C20H18 (C2): calculated and measured properties

Volume. Calculations give 8.72 Å³/atom with r2SCAN+D3(BJ), 8.69 Å³/atom with r2SCAN+rVV10, 8.595 Å³/atom with SevenNet-0+D3(BJ) (machine-learned potential), 8.942 Å³/atom with HSE06+D3, 8.774 Å³/atom with PET-MAD-S 1.6+D3(BJ) (machine-learned potential), 8.12 Å³/atom with LDA, 8.822 Å³/atom with r2SCAN+D4 and 8.698 Å³/atom with rVV10. Experiment gives 9.16 Å³/atom (130 K, diffraction).